rocksalt chromium(II) telluride by GGA-PBE → length of lattice vector a 5.723 Å
ordered Mg0.5Zn0.5F2 in Cmmm, (100) surface plane, 12.9 Å thin film by HSE06@PBE → electron affinity 3.8 eV
ordered In0.5Ga0.5S in R3m by r²SCAN+D3(BJ) → length of lattice vector a 3.712 Å, unit cell dimension c 23.88 Å, density 4.346 g cm⁻³, avg. NN distance r_NN 2.428 Å, average interlayer spacing 7.959 Å
SnGeCSi2 in Cm by MACE-MPA-0 (machine-learned potential) → bulk modulus 72 GPa
Ba2FeNbO6 (barium ferroniobate) in Pmm2 by PET-OMat-S (machine-learned potential) (remark: not the ground state) → atomic volume 14 Å^3/atom
B2 rhodium aluminide, (110) surface plane, 6.4 Å thin film by GGA-PBE → workfunction 4.8 eV
zincblende tin monocarbide, gallium substitutional on tin (Ga_Sn), 1 out of 16 by PBE+D3(BJ) (remark: doubtful: it includes the strain energy of another functional's geometry) → substitution energy E_sub 0.2 eV
GaSb (gallium(III) antimonide), (110) surface plane, 4.3 Å thin film by PBE+D3(BJ) → ionization potential (IP) 4.8 eV; vs measured: ionisation energy 4.91 eV ((110) face)
PdCo in P-3m1, (10-10) surface plane, 9.1 Å thin film by r²SCAN → workfunction 4.9 eV
ordered Ta0.75Nb0.25P in C2 by MACE-MPA-0 (machine-learned potential) → Hill shear modulus 126.8 GPa, modulus of elasticity (Hill average) 317.2 GPa, highest zone-center phonon frequency of the computed cell 322.7 1/cm, energy relative to the composition-weighted average of NbP and TaP in their I41md forms -0.335 meV atom⁻¹, ν_VRH 0.251, longitudinal sound velocity v_l (polycrystalline) 6.118 km/s
SnPtS4 in C2/m, sheet, 3 layers by DFT-LDA → cleaving energy 0.3 J/m^2
Al2Ga2SbP3 in P3m1 by GGA-PBEsol (remark: doubtful: the cell and its end members may not have kept one structure) → energy relative to the composition-weighted average of GaAlP2 and GaAlSb2 in their P3m1 forms 80.15 meV atom⁻¹
BiCuOTe in P4/nmm, (100) surface plane, 8.0 Å thin film by r²SCAN → electron affinity 3.6 eV
Ti (titanium), (10-10) surface slab, with a thickness of about 13 Å by GGA-PBEsol → computed band gap 0.0 eV
BiSbTe3 in C2/m, sheet, 2 layers by PBE0@PBE → ionization potential (IP) 5.2 eV
TaNbB2 in Amm2 by GGA-PBEsol → bulk modulus 293 GPa
TaS2, P substituting for S in a sheet, 1 in 24 by r²SCAN (remark: doubtful) → substitution energy E_sub 1.5 eV
Al2YLaO6 in R32, neutral lanthanum-on-yttrium antisite (La_Y), 40 atoms per supercell, pure elements as reference by SevenNet-0 (machine-learned potential) → formation enthalpy -0.1 eV
Mg2CaSb2, (0001) surface slab, ~8 Å thick, outermost Mg replaced by Zn by HSE06@PBE → computed band gap 0.9 eV
TaNbC2 in P3, neutral Ta vacancy (site 2 of 3), 36-atom cell by GGA-PBEsol → D(E) averaged from about 0.4 eV below to about 0.4 eV above E_F 0.337 states/eV per atom
Sn2SiGeO8 in Pmmm by rigid-ion Morse (force field) → atomic volume 10 Å^3/atom
Na3PN2O6 in Imm2, (010) surface plane, 5.2 Å thin film by revPBE → ionization potential (IP) 4.8 eV
C14 Al2Hf by GGA-PBE → D(E) averaged from about 0.4 eV below to about 0.4 eV above E_F 0.351 states/eV per atom
AgCu3I4 in P-43m by GGA-PBEsol → highest zone-center phonon frequency of the computed cell 151.0 1/cm, energy relative to the composition-weighted average of CuI and AgI in their F-43m forms 10.00 meV atom⁻¹